Compound, Symmetry, Case, Functional, Remark, Result, measured
rock-salt SSr, -, under uniaxial strain of +2% in the [001] direction, r²SCAN, doubtful, electron effective mass m* 0.42 mₑ, -
hexagonal Co3Ge2Nb3Si, No. 189, "-3% biaxial strain parallel to (10-10), zero out-of-plane strain", PBEsol, -, electronic density of states near the Fermi level (within about 0.2 eV) 0.797 states/eV per atom; degree of spin polarisation around EF -10.34 %; maximum local spin moment 0.282 μB; ΔE vs. the undeformed cell 42.71 meV/atom; mean biaxial stress (tension positive) -17.55 GPa, -
Ga2S3, Imm2, at 6 GPa, PET-OMAD-S (machine-learned potential), -, volume 18.7 Å3/atom, "Ga2S3 (Cc) at ambient pressure: volume = 21.34 Å³/atom (294 K, diffraction)"
hexagonal FeGaMn2O5, No. 194, -, PBE+U, -, volume 12.2 Å3/atom, -
hexagonal BaMnS3, No. 194, magnetic moments reversed on every other (0001) plane, HSE06, -, calculated min. direct gap 1.007 eV; maximum local spin moment 3.333 μB, -
trigonal SeTeZn2, No. 156, +3% [11-20]/[1-100] shear strain, PBE, without LO-TO splitting, top zone-centre optical mode 197 cm⁻¹, -
tetragonal GePtTa, No. 129, -, PBEsol, -, volume 16.7 Å3/atom, -
hexagonal LaCl3, P63/m, -1.6% biaxial strain in the (0001) plane, PBEsol, -, lattice parameter a 7.308 Å; lattice parameter c 4.371 Å; calculated density 4.029 g/cc; mean distance to the closest neighbouring atom 2.891 Å; distance from chlorine to the closest atom in its first coordination shell 2.891 Å; maximum distance from Cl to its first-shell neighbors 2.925 Å, "unstrained LaCl3 (P63/m): a = 7.478, c = 4.375 Å; unstrained LaCl3 (hexagonal, P63/m): density = 3.89 g/cm³"
hexagonal GaInO3, No. 194, -, PBE, -, volume 12.0 Å3/atom, volume = 11.42 Å³/atom (diffraction)
orthorhombic BiFeI, No. 31, under uniaxial strain of -1.5% in the [001] direction, PBEsol, -, magnetization M 0.54 μB/atom, -
MoW2O9, Cmmm, -1.5% uniaxial strain along [001], PET-OMat-S (machine-learned potential), -, volume 15.3 Å3/atom, -
Na2LiAg2F5, Imm2, at 9 GPa, PBE, -, calculated VBM–CBM gap 0.78 eV, -
monoclinic Si2TaTi, No. 11, in the unit cell of HfTiSi2, LDA, -, electronic density of states near the Fermi level (within about 0.2 eV) 0.585 states/eV per atom, -
monoclinic AlB2N4Y, No. 6, -, PBE, -, volume 10.6 Å3/atom, -
orthorhombic GeN3P, No. 38, -, LDA, -, formation energy -0.53 eV atom⁻¹, -
trigonal CWZr, No. 156, "-2.25% biaxial strain parallel to (11-20), zero out-of-plane strain", r²SCAN, -, calculated VBM–CBM gap 0.00 eV, -
hexagonal HfSe2, No. 194, -, LDA, doubtful, electronic density of states near the Fermi level (within about 0.2 eV) 0.165 states/eV per atom, -
monoclinic FeLiO3Sr, No. 10, -, PBEsol, -, magnetization M 0.50 μB/atom, -
monoclinic CdNa2Se4Sn, No. 12, -2.25% isotropic strain within the (010) plane, LDA, -, ΔE vs. the undeformed cell 6.344 meV/atom; mean biaxial stress (tension positive) -2.039 GPa, -
orthorhombic Ba3O9TaTi2, No. 65, -, PBEsol, -, volume 12.9 Å3/atom, -
GaAl2BAs4, Cm, +1.6% uniaxial strain along [100], PBEsol, doubtful: the gap is so narrow that the bands may be inverted, electron effective mass m* 0.18 mₑ, -
hexagonal S2W, No. 194, -, LDA, -, elastic stiffness constant C44 20.23 GPa; ν (Hill average) 0.192, -
monoclinic O8V3W, No. 12, -, vdW-DF-C09, -, magnetization M 0.41 μB/atom, -
trigonal S4SnTi, No. 164, in the unit cell of HfSnS4, rev-vdW-DF2, doubtful, electron effective mass m* 0.84 mₑ, -